crystal, space group, case, functional, remark, result, measured
(100)-oriented tetragonal YRu2GeSi surface, I4mm, 4.2 Å film, DFT (PBEsol), -, density of states N(E) averaged over approximately EF ± 0.2 eV 0.972 states/eV per atom, -
cubic Fe3Pt, Pm-3n, "neutral Fe-on-Pt antisite, 32-atom cell", r2SCAN meta-GGA, -, average outward relaxation of the first-neighbor shell around the defect -0.051 angstrom; maximum host-atom displacement 0.055 angstrom, -
(001)-oriented orthorhombic TaMoB surface, Cmcm, 4.7 Å film, HSE06 hybrid DFT, -, vacuum work function 4.01 eV, -
CoPtNi3Al3, Pm, "neutral Al vacancy (site 1 of 3), 24-atom cell", r2SCAN meta-GGA, -, average outward relaxation of the first-neighbor shell around the defect -0.084 angstrom; maximum host-atom displacement 0.109 angstrom, -
tetragonal SrMg2Ir4Si4, I-42m, "neutral Mg vacancy, 33-atom cell, from the pure elements", mBEEF, doubtful: it includes the strain energy of another functional's geometry, energy of formation 2.10 eV, -
Fe3PtNi4, R-3m, "neutral Ni-on-Fe antisite, 32-atom cell, from the pure elements", HSE06 hybrid DFT, doubtful: it includes the strain energy of another functional's geometry, energy of formation -0.55 eV, -
(110)-oriented monoclinic W6Mo surface, C2/m, 8.7 Å film, DFT (PBEsol), -, vacuum work function 4.65 eV, -
CaCo4As2, P42/mnm, "(001) surface, 9.0 Å film", DFT (PBEsol), -, vacuum work function 4.04 eV, -
(001)-oriented monoclinic NbV2Ga2 surface, C2/m, 14.5 Å film, DFT (PBEsol), -, E_surf 2.70 J/m^2, -
Rb2NaRhBr6, -, "(10-10)-oriented film, about 13 Å thick (on the ordered crystal's own axes), with Cs for the outermost Rb", DFT-LDA, -, ionisation energy 5.23 eV, -
orthorhombic Ca2SnS4, Pbam, -, r2SCAN meta-GGA, -, V/N 22.9 A^3/atom, -
W2MoCo3, Pmm2, "(110) surface, 8.5 Å film", DFT-LDA, -, calculated E_gap 0.00 eV, -
orthorhombic lanthanum titanium trioxide, -, "substitutional Pt on the Ti site, 1 in 8", r2SCAN meta-GGA, -, density of states N(E) averaged over approximately EF ± 0.4 eV 0.415 states/eV per atom, -
(100)-oriented orthorhombic BaSrSi surface, Pnma, 8.4 Å film, BLYP, -, vacuum work function 1.79 eV, -
monoclinic PbSnO3 (lead metastannate), C2/m, -, vdW-DF2, -, calculated E_gap 2.05 eV, "PbSnO3 (Fd-3m): band gap 2.8 eV (powder, UV-vis diffuse reflectance)"
Ba5ZnIn2, Pbam, "(010) surface, 14.1 Å film", r2SCAN meta-GGA, -, density of states N(E) averaged over approximately EF ± 0.2 eV 0.742 states/eV per atom, -
monoclinic In6P4SbAs, Pm, -, r2SCAN meta-GGA, -, calculated E_gap 0.20 eV, -
(001)-oriented monoclinic IrPtGe2 surface, P21/m, 12.4 Å film, r2SCAN meta-GGA, -, E_surf 1.59 J/m^2, -
rhombohedral La6IrCoPt2, R3, "neutral La-on-Pt antisite (next to 1 Ir and 6 La), 30-atom cell", AM05, -, density of states N(E) averaged over approximately EF ± 0.4 eV 0.938 states/eV per atom, -
tetragonal BaCaMgAu2, I-4m2, "neutral Au vacancy, 25-atom cell, from the pure elements", HSE06 hybrid DFT, doubtful: it includes the strain energy of another functional's geometry, energy of formation 1.56 eV, -
(010)-oriented orthorhombic BaIn2Ga surface, Amm2, 7.6 Å film, HSE06 hybrid DFT, doubtful: it includes the strain energy of another functional's geometry, E_surf 0.49 J/m^2, -
monoclinic CdHgSeTe, Cm, "substitutional Ag on the Cd site (site 3 of 3), 16.7% Ag", DFT (PBEsol), -, calculated energy gap between occupied and unoccupied states 0.000 eV, -
NiAs-type TiSe, P63/mmc, "(11-20) surface, 6.7 Å film", r2SCAN+SOC, -, density of states N(E) averaged over approximately EF ± 0.2 eV 0.658 states/eV per atom, -
monoclinic CaMg2Au2, P2/m, "substitutional Pd on the Au site, 1 in 12", r2SCAN meta-GGA, -, density of states N(E) averaged over approximately EF ± 0.4 eV 0.426 states/eV per atom, -